DFT results

formula; symmetry; case; method; remark; result; experiment
CuAu-I AlGaAs2; -; +1.5% isotropic strain within the (110) plane; PBE+D3; -; computed band gap 0.74 eV; -
Pb4SSe3; P-6m2, #187; -; PET-OMat-S (machine-learned potential); -; volume 35.9 Å³ per atom; -
HfNbO4; P21/c, #14; -; DFT (PBE); -; formation energy -2.91 eV per atom; -
Sr3P4; Fdd2, #43; [001] axis strained uniaxially by +4.5%; DFT (PBEsol); -; volume 25.8 Å³ per atom; unstrained Sr3P4 (Fdd2): volume 25.90 Å³/atom (diffraction)
W2MoS6; Cm, #8; (001) in-plane biaxial strain of +2.4%, no out-of-plane cell relaxation; PBE+D3(BJ); -; "hole mass (harmonic mean over directions) 0.686 m_e; energy relative to the unstrained cell 9.178 meV/atom; mean in-plane stress, positive in tension 3.489 GPa"; -
Pt2NI; P-4m2, #115; -; SCAN; doubtful: it includes the strain energy of another functional's geometry; formation energy 0.62 eV per atom; -
ZrTiO4; Cmmm; +1.5% uniaxial strain along [001]; rev-vdW-DF2; -; computed smallest direct gap 2.104 eV; unstrained ZrTiO4 (alloy, Pbcn): band gap 3.65 eV (diffuse reflectance at room temperature)
WMo3N2; C2/m, #12; (010) in-plane biaxial strain of +2%, no out-of-plane cell relaxation; SevenNet-l3i5 (machine-learned potential); -; "energy relative to the unstrained cell 15.12 meV/atom; mean in-plane stress, positive in tension 9.082 GPa"; -
4H-SiC; P63mc, #186; [11-20] axis strained uniaxially by +1%; HSE03; -; computed smallest direct gap 4.159 eV; unstrained SiC (cubic, F-43m): smallest direct gap 6.0 eV (300 K)
Sn2SSe; Pmn21, #31; -; r2SCAN+rVV10; -; volume 26.0 Å³ per atom; -
Cu2ZnSnS4; I-42m, #121; -; PBE+D3; doubtful: the gap is so narrow that the bands may be crossed or inverted; computed smallest direct gap 0.050 eV; -
MoGa4; Immm, #71; -; AM05; doubtful; density of states within about 0.2 eV of the Fermi level 0.257 states/eV per atom; -
In2GaSb3; P-3m1, #164; -; MACE-MPA-0 (machine-learned potential); -; "shear modulus (Hill average) 18.28 GPa; Young's modulus (Hill average) 48.55 GPa; elastic constant C11 70.91 GPa; elastic constant C12 28.89 GPa; elastic constant C13 40.87 GPa; elastic constant C33 59.63 GPa"; -
Al3As2Sb; Imm2, #44; [100] axis strained uniaxially by +0.8%; PET-MAD-S 1.6+D3(BJ) (machine-learned potential); -; lowest optical phonon at the zone centre (negative if imaginary) 77.21 cm⁻¹; -
C15 HfCo2; Fd-3m; spins ferromagnetic; DFT (PBEsol); -; magnetic moment 0.43 μB per atom; -
HfGeSi2O8; I-4m2, #119; -; DFT (PBE); -; volume 10.4 Å³ per atom; -
TiO2; P6422, #181; -1% isotropic strain within the (0001) plane; GFN1-xTB (tight binding); -; electron effective mass 2.11 electron masses; unstrained TiO2 (anatase, I41/amd): electron mass 1 m_e (single crystal)
tetragonal zircon BiVO4; -; uniaxial [110] strain of +2.4%, laterally clamped; DFT (PBE); doubtful; electron effective mass 1.36 electron masses; -
GeSn2N4; Pm, #6; -; PBEsol0; -; computed band gap 2.22 eV; -
layered perovskite Sr2RuO4; -; [100] axis strained uniaxially by -2%; DFT (PBE); -; magnetic moment 0.02 μB per atom; -
VHfCN; P4/mmm; -; DFT (PBE); -; volume 10.8 Å³ per atom; -
Ga3AlP4; Amm2, #38; -1.5% isotropic strain within the (001) plane; PET-OMat-S (machine-learned potential); -; "energy relative to the unstrained cell 3.900 meV/atom; mean in-plane stress, positive in tension -2.022 GPa"; -
marcasite FeTe2; Pnnm; -; WC; doubtful: so small a gap may close between the k-points; computed band gap 0.02 eV; band gap 0.92 eV (thermal gap)
Sc4InN5; R-3m, #166; +2% isotropic strain within the (0001) plane; DFT-LDA; -; strain normal to the (0001) plane -1.054 %; -